Ca3Cr2Si3O12 (Ia-3d): theory against experiment

Longitudinal speed of sound: calculated: r²SCAN+U 8.67 km/s | lab: 8.6 km/s (single crystal, isotropic average of Brillouin elastic constants)
C12: calculated: vdW-DF3-opt2 85.2 GPa; r²SCAN+D3 89.4 GPa; PBE+U 76.5 GPa; r²SCAN 87 GPa; PBE0 85.3 GPa; HSE06 85 GPa; r²SCAN0 90.8 GPa; rVV10 82.7 GPa; PBE+D3 82.7 GPa; LDA 96.7 GPa; PBE 77.7 GPa; vdW-DF2 74.6 GPa; PBEsol 86.2 GPa; MS2 86.1 GPa | lab: 91 GPa (uvarovite, garnet, single crystal, 298 K)
Thermal expansion at 300 K: calculated: r²SCAN+U 6.8 10⁻⁶/K | lab: 7.9 10⁻⁶/K (polycrystal, 300 K, zero-pressure value from P-V-T fit)
C44: calculated: r²SCAN+U 86 GPa; BEEF-vdW 77.2 GPa; RPBE 73.4 GPa; rev-vdW-DF2 79.6 GPa; revPBE 74.3 GPa; LDA 83.8 GPa; PBE 76.8 GPa; r²SCAN+D4 87.1 GPa; PBE0 87 GPa; HSE06 86.8 GPa; vdW-DF3-opt2 80.2 GPa; optB88-vdW 80.1 GPa; PBEsol 79.4 GPa; r²SCAN 86.1 GPa | lab: 84 GPa (uvarovite, garnet, single crystal, 298 K)
Mean speed of sound: calculated: r²SCAN+U 5.54 km/s | lab: 5.44 km/s (measured elastic constants)
Density: calculated: r²SCAN 3.85 g/cm³; r²SCAN+U 3.84 g/cm³ | lab: 3.85 g/cm³ (uvarovite garnet)
Transverse speed of sound: calculated: r²SCAN+U 4.99 km/s | lab: 4.89 km/s (uvarovite (garnet))
Debye temperature: calculated: r²SCAN+U 746 K | lab: 733 K (single crystal, from elastic constants, mean sound speed from measured single-crystal elastic constants)